When a silicon-on-gallium substitution complexed with a nitrogen-on-oxygen substitution in InGaZnO4 [#10] (Ga and Zn ordered in rows, charge +1, C1 symmetry, atom: the defect's Si, with 3 O and 1 N as neighbours) is calculated with r²SCAN, the highest single-atom vibrational wavenumber with all other atoms frozen is 645 cm⁻¹, the Einstein wavenumber along the intermediate principal axis (all other atoms fixed) is 610 cm⁻¹ and the ν̃_E (softest axis, all other atoms fixed) is 473 cm⁻¹.
When Nb-doped Σ11 (113)[1-10] symmetric tilt grain boundary in bcc Mo (one Mo atom replaced by solute per 0.99 nm² of GB, 1.7 Å from the boundary plane) is calculated with r²SCAN (remark: this method missed its lab check), the segregation energy relative to a substitutional site in bulk Mo (negative = favorable segregation) is 0.04 eV.
When Fe on Si's site in 4H-SiC [P63mc] (in its lowest form at each charge) is calculated with DD-r²SCAN (remark: not checked against measurements), the defect relaxation volume for q = 0 is 3.4 Å^3, the formation energy sensitivity to equibiaxial tensile strain in the (001) plane for the defect with charge 0, ∂E_form/∂ε is -60 meV/%, the rate of change of the formation energy with uniaxial-stress tensile strain along [100], q = 0, lowest value over orientations is -35 meV/% and the maximum ∂E_form/∂ε over orientations, uniaxial tension along [100] with lateral relaxation, charge state 0 is -2 meV/%.
When cubic perovskite SrNbO3 [Pm-3m] (r2SCAN structure) is calculated with r²SCAN+SOC + Boltzmann transport with a constant relaxation time (remark: the same calculation in r2SCAN missed its lab check on Hall coefficients for a constant mean free path), the normal Hall coefficient at 295 K (low field, negative for n-type conduction) is -3.03 ×10⁻¹⁰ m³/C.
When the reaction N-H* + Hf(MeCp)2Me2 → N-Hf(MeCp)2Me* + CH4 (with that N pulled off the surface in the product's settled form, so that the unit has no bond to the surface; Hf(MeCp)2Me2 = dimethylbis(methylcyclopentadienyl)hafnium) on AlN(0001) with 3/4 ML NH2 and 1/4 ML NH3 on the top-layer Al atoms (1.00 nm² surface unit cell, gas-phase pressure of 10 Pa) is calculated with transition-state theory on r²SCAN+rVV10 (remark: not checked against measurements; a product has no bond to the surface, and might desorb; the polar slab has an unscreened field), the E_A (Arrhenius) for volatile product desorption at 250 °C is 0.13 eV, the log10 of the prefactor of desorption of the gaseous product in s⁻¹ at 250 °C is 13.0 and the base-10 logarithm of the product desorption rate constant in s⁻¹ at 250 °C is 11.8.
We ran scalar-relativistic CCSD(T) on a single gas-phase pair of neutral S and Ga atoms (lowest state found, E(AB) − E(A) − E(B)) (remark: not checked against measurements) and found that its interatomic potential at 1.8 Å is -2.497 eV and its interatomic potential at 2 Å is -3.437 eV.
When a surface Si atom (bonded to 3 Si, and to O of the adsorbate; level with the adsorbate-free surface's top heavy atom) beside reacted hexafluoroacetylacetone (enol) (turned into C5H3F6O2 (with H from the slab, on Si)) on (2×1)-reconstructed Si(100) surface with each dimer atom capped by one H (areal coverage of 0.85 per square nanometer) is calculated with HSE06 ΔSCF on r²SCAN+rVV10 geometries (remark: its lab check passed, but had no case like this; other products may be lower), the E_B(Si 2p3/2) (adsorbate-free surface E_vac = 0, calibrated to one experimental line) is 104.98 eV and the Si 2p3/2 chemical shift referenced to the substrate's own Si 2p3/2 line is 1.07 eV.
When a single gas-phase pair of neutral Rh and Bi atoms (lowest state found, E(AB) − E(A) − E(B)) is calculated with scalar-relativistic LDA (remark: not checked against measurements), the interatomic potential at 0.9 Å is 493.2 eV, the interatomic potential at 1 Å is 312.8 eV and the interatomic potential at 1.1 Å is 201.7 eV.
When the reaction Ru(PF3)* → Ru* + PF3* on Ru(0001) precovered with 5.9 CO per nm² (supercell area of 1.02 nm²) is calculated with harmonic transition-state theory on r²SCAN+rVV10//rev-vdW-DF2 (remark: the same calculation in rev-vdW-DF2 missed its lab check on clean surfaces' barriers), the log10 of the forward rate coefficient in s⁻¹ at 200 °C is 10.2, the log10 of the forward rate coefficient in s⁻¹ at 300 °C is 10.6, the log10 of the forward rate coefficient in s⁻¹ at 400 °C is 10.8 and the log10 of the reverse rate constant in s⁻¹ at 300 °C, per site at unit coverages is 9.1.
When the surface reaction cyclo[CH(SiCl)CHCHCHCH](ads) → cyclo[CH(Si)CHCHCHCH](ads) + Cl(ads) on MnP-type RhSi(011) (Si termination, b < a < c setting) is calculated with harmonic transition-state theory on optB88-vdW//rev-vdW-DF2 (remark: the same calculation in rev-vdW-DF2 missed its lab check on barriers), the log10 of the forward rate coefficient in s⁻¹ at 200 °C is 10.5, the log10 of the forward rate coefficient in s⁻¹ at 300 °C is 10.9, the log10 of the forward rate coefficient in s⁻¹ at 400 °C is 11.2 and the log10 of the reverse rate constant in s⁻¹ at 300 °C, per site at unit coverages is 11.7.
We ran HSE on ZrO2 with the monoclinic P21/c structure and dual cation substitution by Sc (12.5%) and Nb (12.5%) (unstressed, disorder represented by a single Zr24Sc4Nb4O64 quasirandom cell) and found that its mean static dielectric constant at fixed strain is 20.5, its lowest principal static dielectric constant at constant strain is 16.8, its median principal value of the static relative permittivity tensor, constant strain is 21.4 and its ε_max^S (static, largest principal value) is 23.4.
We ran ωB97M(2)//PBE0-D3(BJ) on the gas-phase reaction HfCl4 + NH3 → HfCl3(NH2) + HCl (remark: not checked against measurements) and found that its reaction enthalpy ΔH_r at T = 298 K is 74.9 kJ mol⁻¹.
When a fluorine interstitial defect complexed with a lattice vacancy in Ge (total magnetization (μB): 2 for q = -1, 1 for q = -2) is calculated with DD-r²SCAN (remark: the spin is unsure), the (−1/−2) CTL above the VBM is 0.52 eV and the (−1/−2) CTL below the CBM is 0.18 eV.
We ran scalar-relativistic r²SCAN on a single gas-phase pair of neutral Mg and I atoms (lowest state found, positive when the dipole vector (− to +) points toward I) and found that its permanent dipole moment (PDM) at R = 0.5 Å is -0.57 D, its permanent dipole moment (PDM) at R = 0.6 Å is 3.43 D, its permanent dipole moment (PDM) at R = 0.7 Å is 3.11 D, its permanent dipole moment (PDM) at R = 0.8 Å is 3.38 D, its permanent dipole moment (PDM) at R = 0.9 Å is 2.94 D and its permanent dipole moment (PDM) at R = 1 Å is 2.55 D.
We ran ωB97M-V//r²SCAN+rVV10 on the reaction Y(acac)2* + F* + Hacac(g) → Y(acac)3* + HF(g) at a top Y atom (originally bonded to 3 O and 3 F) on fluorinated bixbyite Y2O3(111), with 3.1 F per nm² (1.94 nm² cell) (remark: not checked against measurements; a state may be metastable) and found that its energy of reaction for ligand uptake is 0.52 eV.
When an O atom (bonded to 1 In and 3 Zn; 2.73 Å from the defect) at an O vacancy (charge +2; the missing O was bonded to 1 In and 3 Zn; nearest metals Zn at 1.9 Å, In at 2.1 Å, Zn at 2.2 Å, Zn at 3.1 Å and Zn at 3.2 Å) in amorphous In-Zn mixed oxide with a molar In-to-Zn ratio of 1:1 is calculated with r²SCAN (remark: not checked against measurements; a learned potential made the glass; without the cell's charged background, about 0.2 eV higher per unit of positive charge; with the core hole its sign may differ), the ΔE_B(O 1s, initial state) with respect to the pristine-film O average is 0.10 eV and the initial-state O 1s core-level binding energy shift relative to the same atom in the defect-free structure is 0.25 eV.
We ran rev-vdW-DF2 on CoF3 [R-3c] (remark: open d shells are described poorly without a U) and found that its average volume per atom is 10.0 Å³ per atom. In the lab, CoF3 (P321) shows a volume of 12.25 Å³/atom (diffraction).
When the gas-phase EI fragmentation Si3H8 + e⁻ → [SiH(SiH3)2]⁺ + H + 2e⁻ is calculated with ωB97M-V//ωB97X-D3(BJ) (remark: not checked against measurements), the thermodynamic threshold energy at 0 K is 10.94 eV.
When an antiparallel bilayer of PtSe2 sliding from AbC AcB to AbC BaC stacking (under a vertical pressure of 8 GPa, sites lettered from the bottom, anions in capitals) is calculated with DFT-LDA (remark: not checked against measurements), the single-layer 2D elastic constant C11 is 75.3 N/m and the single-layer 2D elastic constant C12 is 20.8 N/m.
We ran ωB97M-V//ωB97X-D3(BJ) on the gas-phase dissociation SiH(OSiH3)⁺ → SiH + SiH3O⁺ (rearranged) (remark: not checked against measurements) and found that its energy change on dissociation at 0 K is 3.06 eV.
We ran r²SCAN on β-Ga2O3 (C2/m) with H on 2.78% of the O sites (1.6×10²¹ cm⁻³) (periodic array of neutral dopants, site beside 3 Ga (1 of them tetrahedral), at the undoped r2SCAN lattice, site symmetry m) (remark: not checked against measurements; another form is close in energy, and other methods may prefer it) and found that its mean H nearest-neighbour bond length is 2.054 Å, its shortest H nearest-neighbor distance is 1.617 Å, its longest first-neighbour distance around the hydrogen atom is 2.272 Å, its H displacement from the substitutional site is 0.23 Å, its average bond length of the replaced host atom before doping is 1.909 Å and its average linear lattice strain if the cell were allowed to relax is 0.326 %.
We ran HSE on free-standing 2H-MoTe2 monolayer with In at the Mo site (remark: such sites, shapes and spins missed their lab check) and found that its shortest In–Te bond length, charge state -2 is 2.86 Å and its q_Bader(In), charge state -2 is 0.92 e.
When H at an interstitial site in amorphous In-Ga-Zn oxide (In:Ga:Zn = 5:1:6 at. ratio) (averaged over samples, Fermi level at E_C, chemical potential from ½H2) is calculated with HSE (remark: a learned potential made the glass; not checked against measurements), the formation energy of the energetically most favourable site, charge +1 is -1.19 eV and the defect formation energy at the lowest-energy site (q = -1, only the hydride counted for q = -1) is 0.81 eV.
When RhAl (CsCl prototype), Σ3 (111)[1-10] symmetric tilt grain boundary, W on Rh site (0.61 nm² per solute atom) is calculated with GGA-PBEsol (remark: not checked against measurements; the fracture surfaces are metastable), the Rice-Wang strengthening energy per solute atom (positive = strengthening, negative = embrittling), solute in its most stable site on either fracture surface is 0.19 eV.
We ran transition-state theory on rev-vdW-DF2//r²SCAN+rVV10 on the reaction N-H* + Ru(cymene)(chd) → N-Ru(cymene)(chd·H)* (Ru(cymene)(chd) = (1,3-cyclohexadiene)(p-cymene)ruthenium) at a full inhibitor layer of acetic acid (bound by AcOH + NH2* → C2H3O2* + NH3; 4.3 per nm²), less one molecule per cell, on amorphous Si3N4 with 4.3 NH2 and 4.3 NH per nm² (1.16 nm² cell, gas at 10 Pa) (remark: not checked against measurements; a spectator ligand has slipped on or left its metal; an unconfirmed saddle; its edge-sharing tetrahedra may be unusually reactive; one patch of a glass that a learned potential made; the slab has a lower form; with estimated vibrations) and found that its Arrhenius activation energy for reaction from the adsorbed state (250 °C) is 2.22 eV, its log k (base 10, k in s⁻¹) for the surface reaction from the adsorbed state at 250 °C is -7.1, its log10 k_r (reverse reaction, k_r in s⁻¹) at 250 °C is 5.7 and its lg(r_f / s⁻¹) per site, reverse reaction excluded, T = 250 °C is -14.6.
When individual Al atom on a free-standing 1H-TaS2 membrane with a single-atom Ta vacancy is calculated with rev-vdW-DF2 (remark: the same calculation in r2SCAN+rVV10 missed its lab check), the binding energy at the most stable site, relative to the free atom (positive = bound) is 6.90 eV, the transition-state energy for penetration relative to the free atom is -6.84 eV, the energy change on moving one Al atom from the bulk to its most stable site is -3.56 eV, the energy relative to bulk Al at the transition state for passing through is -3.50 eV, the relative energy of the deepest site (zero: adatom on pristine sheet) is -3.47 eV and the energy of the penetration transition state referenced to the adatom on the pristine sheet is -3.41 eV.
We ran HSE on a fluorine interstitial defect in monoclinic ZrO2 (chemical potentials referenced to the elemental phases) (remark: a lower state may be missing; not checked against measurements) and found that its defect formation energy at mid-gap is -1.16 eV, its defect charge state q (E_F at midgap) is -1 e and its formation energy at the VBM for charge state -1 is 1.48 eV.
We ran scalar-relativistic ωB97M-V on an isolated pair of neutral F and Cu atoms (lowest electronic state found, head-on collision, by centre-of-mass energy) (remark: not checked against measurements) and found that its classical turning point at 1 eV is 1.307 Å, its classical turning point at 3 eV is 1.259 Å, its classical turning point at 10 eV is 1.153 Å, its classical turning point at 30 eV is 0.999 Å, its classical turning point at 100 eV is 0.782 Å and its classical turning point at 300 eV is 0.580 Å.
We ran rev-vdW-DF2 on the reaction Ni(iPr-dad)* → Ni(CH3CH(CH2)NCHCHNCH(CH3)CH3)* + H* on Ni-terminated δ-Ni2Si(100) (axes b < a < c) (iPr-dad: 1,4-diisopropyl-1,4-diazabutadiene) and found that its C-H bond length in the transition state (breaking bond) is 1.69 Å, its imaginary frequency of the transition state (magnitude, rigid slab) is 809 cm⁻¹, its net adsorbate charge at the transition state from Bader analysis is -0.83 e and its zero-point energy correction to the forward activation energy is -0.17 eV.
When the gas-phase dissociative ionization e⁻ + nBuSH → CH2CH2SH⁺ (rearranged) + C2H5 + 2 e⁻ (parent molecule: 1-butanethiol) is calculated with CCSD(T)//ωB97X-D3(BJ) (remark: not checked against measurements), the thermodynamic threshold energy at 0 K is 10.42 eV.
We ran harmonic transition-state theory on r²SCAN+rVV10//rev-vdW-DF2 on the step Zn(C2H5)(ad) + H(ad) → C2H6(ad) + Zn(ad) on the W (110) facet (remark: the same calculation in rev-vdW-DF2 missed its lab check on barriers; a lower path, on which other bonds change too, may exist) and found that its log10 k_fwd (s⁻¹ per site, unit coverages) at 200 °C is -3.2, its log10 k_fwd (s⁻¹ per site, unit coverages) at 300 °C is -0.4, its log10 k_fwd (s⁻¹ per site, unit coverages) at 400 °C is 1.6 and its log10 of the reverse rate constant in s⁻¹ at 300 °C, per site at unit coverages is 1.9.
We ran PBEsol ΔSCF on HSE06 geometries on a Si atom (bonded to 4 Si at 2.36 Å; 8.0 Å into the Si from the interface) in a stack of SiO2 on Si(111) (remark: atoms' shifts narrowly missed their lab check; one small model of the interface; the frozen core made Si's shifts 12% too large in test molecules) and found that its Si 2p core-electron binding energy shift (ΔCEBE), with the average inside the silicon set to zero is 0.00 eV, its initial-state component of the Si 2p chemical shift from the mean peak position inside the silicon is 0.00 eV and its final-state contribution to the Si 2p core-level shift relative to the mean line inside the silicon is 0.00 eV.